With SCAN+rVV10, we obtain for half-Heusler ZrRhSb (biaxial ε∥ = +0.5%, (110) plane) a volume per atom of 20.5 Å^3/atom.
Calculations on WMo2S5Te (P3m1) with rVV10 yield a volume per atom of 19.6 Å^3/atom.
Calculations on InAl7N5P3 (Pm) with LDA yield a volume per atom of 13.9 Å^3/atom.
Calculations on TaV2C2 (Immm) with SevenNet-l3i5 (machine-learned potential) yield a volume per atom of 11.5 Å^3/atom.
Calculations on CsO (caesium peroxide) (Immm) with PBEsol yield a volume per atom of 25.4 Å^3/atom. Experimentally, CsO (Immm) has a volume of 26.11 Å³/atom (diffraction).
With HSE12s, we obtain for Y2Au3Si (R-3m) a volume per atom of 20.0 Å^3/atom.
Calculations on Ru2Al3 (I4/mmm) (biaxial ε∥ = -3%, (110) plane) with HSE06 yield a volume per atom of 12.8 Å^3/atom.
With PBEsol, we obtain for Zn4SSe3 (I-42m) a volume per atom of 21.5 Å^3/atom.
Calculations on CuAg7S4 (Cm) with HSE06+D3(BJ) yield a volume per atom of 18.0 Å^3/atom.
Calculations on Ag4Li2InGa (P4/mmm) with r2SCAN yield a volume per atom of 16.7 Å^3/atom.
With SOGGA, we obtain for AuGe2SiP4 (Fmm2) (remark: doubtful: it relaxed to a cell whose proportions differ from the given one's by over 8%) a volume per atom of 19.5 Å^3/atom.
With r2SCAN, we obtain for In2Al2AsSb3 (P-4m2) a volume per atom of 30.6 Å^3/atom.
Calculations on LiSr2CuSb2 (P-6m2) with PET-MAD-S 1.6 (machine-learned potential) yield a volume per atom of 27.0 Å^3/atom.
Calculations on LaRu2Si2N (I4/mmm) with r2SCAN yield a volume per atom of 16.0 Å^3/atom.
Calculations on CsCl-type RhIn (Pm-3m) with PBEsol yield a volume per atom of 16.2 Å^3/atom. Experiment gives it a volume of 16.32 Å³/atom (diffraction).
With r2SCAN, we obtain for beta-beryllia (biaxial ε∥ = -2%, (110) plane) a volume per atom of 6.9 Å^3/atom. When unstrained BeO (P42/mnm) is measured, the volume is 6.97 Å³/atom (diffraction).
With r2SCAN, we obtain for Ti3AuN (Pm-3m) (biaxial ε∥ = +2%, (001) plane) a volume per atom of 14.3 Å^3/atom.
With r2SCAN, we obtain for Pb4SnSTe4 (R3m) a volume per atom of 32.6 Å^3/atom.
With rMS-RPBEl, we obtain for InAu2Sb (Pm) a volume per atom of 21.7 Å^3/atom.
With LDA, we obtain for Cd2HgSTe2 (I-4m2) a volume per atom of 30.1 Å^3/atom.
With PET-OMat-S (machine-learned potential), we obtain for ScZrRuPt (F-43m) a volume per atom of 17.7 Å^3/atom.
Calculations on SrMgCu2Zn2 (P-3m1) with optB88-vdW yield a volume per atom of 19.5 Å^3/atom.
Calculations on MnCo2Ga3 (P4/mmm) (biaxial ε∥ = -2.4%, (110) plane) with r2SCAN+rVV10 yield a volume per atom of 11.8 Å^3/atom.
With PET-OMAD-S (machine-learned potential), we obtain for CaTa2O6 (P-31m) a volume per atom of 13.2 Å^3/atom. In experiments on CaTa2O6 (Pnma), the volume is 12.41 Å³/atom (diffraction).
Calculations on Mg2LaZn2 (I4/mmm) (-2% biaxial strain in the (110) plane) with r2SCAN+SOC yield a volume per atom of 22.4 Å^3/atom.
Calculations on Hf2WAu (P4/mmm) with HSE12s yield a volume per atom of 19.0 Å^3/atom.
Calculations on Mo2RhCo (Pmmm) with HSE06 yield a volume per atom of 13.4 Å^3/atom.
Calculations on delta-Pd2Al3 with r2SCAN yield a volume per atom of 15.9 Å^3/atom.
With PBEsol, we obtain for MgOsO4 (Pnc2) a volume per atom of 10.6 Å^3/atom.
With LDA, we obtain for RbMgBi (P4/nmm) (-0.75% biaxial strain in the (110) plane) a volume per atom of 33.0 Å^3/atom.
Calculations on AgIn3Sb2Te2 (P-4m2) (biaxial ε∥ = +1%, (001) plane) with optB88-vdW yield a volume per atom of 36.7 Å^3/atom.
With SevenNet-0 (machine-learned potential), we obtain for Hf2TiSi6 (C222) a volume per atom of 15.4 Å^3/atom.